Calculations on half-Heusler YNiBi (biaxially strained by +1.5% in the (001) plane) with revPBE yield a lowest zone-center optical phonon frequency (negative if imaginary) of 136.2 cm⁻¹.
Calculations on Bi1 In2 (Fd$\bar{3}$m) with PBE yield a ρ$_{calc}$ of 8.171 g/cm3, a nearest-neighbor distance averaged over all atoms of 3.340 Å, a cell length a of 8.934 Å and a mean distance between the indium site and the 6 closest atoms of 3.159 Å.
Calculations on Ba2 Se3 Te3 Zr2 (Amm2) with PBE yield a mean atomic volume of 32.7 Å³ per atom.
With PBE+U, we obtain for Cs1 O8 Se2 V1 (P321) a net magnetization of 0.17 μB/atom.
With rSCAN, we obtain for F4 Ga1 Li1 (P$\bar{4}$3m) a mean atomic volume of 12.2 Å³ per atom.
Calculations on Ca2 O1 Te1 (R$\bar{3}$m) with PBE yield a cell length a of 3.918 Å, a c lattice constant of 20.15 Å, a ρ$_{calc}$ of 4.160 g/cm3 and a nearest-neighbor distance averaged over all atoms of 2.722 Å.
Calculations on Cr3FeO6 (R3) with rigid-ion Morse (force field) yield a mean atomic volume of 9.7 Å³ per atom.
With r2SCAN, we obtain for Ba1 Mg2 Sb2 (P$\bar{3}$m1) a mean atomic volume of 32.7 Å³ per atom. Experimentally, it has a volume of 31.92 Å³/atom (diffraction).